Simulation summary

With r²SCAN, we obtain for cubic MnPd (space group #221) a volume of 15 Å³ per atom. Experiment gives it a volume of 15.63 Å³/atom (diffraction).
With vdW-DF3-opt2, we obtain for rhombohedral Bi (space group R-3m) a volume of 36 Å³ per atom. In the lab, it shows a volume of 35.38 Å³/atom (diffraction).
Calculations on NdScO3 (space group Pnma) with r²SCANh yield a volume of 13 Å³ per atom. In the lab, it shows a volume of 12.91 Å³/atom (diffraction).
Calculations on orthorhombic Ag2SO4 (space group #70) with PET-OMATPES (a learned potential that was trained on r²SCAN), at its own relaxed structure and not DFT's yield a volume of 14 Å³ per atom. Experiment gives Ag2SO4 (Fddd) a volume of 13.40 Å³/atom (diffraction).
Calculations on hexagonal Ta4AlC3 (space group #194) with rev-vdW-DF2 yield a volume of 13 Å³ per atom. Experiment gives it a volume of 12.64 Å³/atom (293 K, diffraction).
With BLYP, we obtain for hexagonal Sc5Si3 (space group #193) a volume of 20 Å³ per atom.
Calculations on alpha′-Ga2S3 (space group #9) with rVV10 yield a volume of 22 Å³ per atom. In the lab, Ga2S3 (Cc) shows a volume of 21.34 Å³/atom (294 K, diffraction).
With r²SCAN, we obtain for Magnéli phase Ti4O7 a volume of 11 Å³ per atom. Experiment gives it a volume of 10.57 Å³/atom (diffraction).
With PBEsol, we obtain for orthorhombic NaBaP3O9 (space group #19) a volume of 14 Å³ per atom. Experimentally, NaBaP3O9 (P212121) has a volume of 14.02 Å³/atom (diffraction).
Calculations on rhombohedral perovskite CsGeBr3 with AM05 yield a volume of 37 Å³ per atom.
Calculations on Cu (space group Fm-3m) with PBEsol yield a volume of 11 Å³ per atom. In experiments on Cu (Fm-3m), the volume is 11.81 Å³/atom (diffraction).
Calculations on tetragonal ordered In0.5Al0.5P (space group #122) with AM05 yield a volume of 23 Å³ per atom.
With vdW-DF2, we obtain for LiCaAlF6 (space group P-31c) a volume of 12 Å³ per atom. Experimentally, LiCaAlF6 (P-31c) has a volume of 11.63 Å³/atom (diffraction).
With PBEsol, we obtain for trigonal Mn2ZnAs2 (space group #164) a volume of 17 Å³ per atom. In the lab, Mn2ZnAs2 (P-3m1) shows a volume of 19.13 Å³/atom (diffraction).
Calculations on hexagonal Ce3Ga3Ge2O10S3 (space group #190) with r²SCAN+rVV10 yield a volume of 15 Å³ per atom.
With LAK, we obtain for tetragonal RuIn3 (space group #136) a volume of 24 Å³ per atom.
With MS2, we obtain for ZnIn2Te4 (space group I-4) a volume of 34 Å³ per atom.
With rVV10, we obtain for hexagonal perovskite Ba5Ta4O15 a volume of 15 Å³ per atom. In experiments on it, the volume is 14.29 Å³/atom (298 K, diffraction).
With rev-vdW-DF2, we obtain for monoclinic Rb5Li6B11O22 (space group #5) a volume of 12 Å³ per atom. As measured, Rb5Li6B11O22 (C2) has a volume of 12.34 Å³/atom (153 K, diffraction).
Calculations on tetragonal CoTa2O6 (space group #136) with HSE06+D3 (remark: D3 may have made this false) yield a volume of 11 Å³ per atom. Experimentally, CoTa2O6 (P42/mnm) has a volume of 11.43 Å³/atom (diffraction).
Calculations on tetragonal CsO2 (space group I4/mmm) with HSEsol yield a volume of 23 Å³ per atom. In experiments on CsO2 (I4/mmm), the volume is 24.55 Å³/atom (diffraction).
With r²SCAN, we obtain for hexagonal close-packed Ru a volume of 13 Å³ per atom. In the lab, it shows a volume of 13.57 Å³/atom (diffraction).
Calculations on orthorhombic SiS2 (space group Ibam) with r²SCAN0 yield a volume of 27 Å³ per atom. Measurements on it find a volume of 24.65 Å³/atom (diffraction).
Calculations on FeB-type TiB with MS2 yield a volume of 11 Å³ per atom. Experiment gives TiB (Pnma) a volume of 10.67 Å³/atom (diffraction).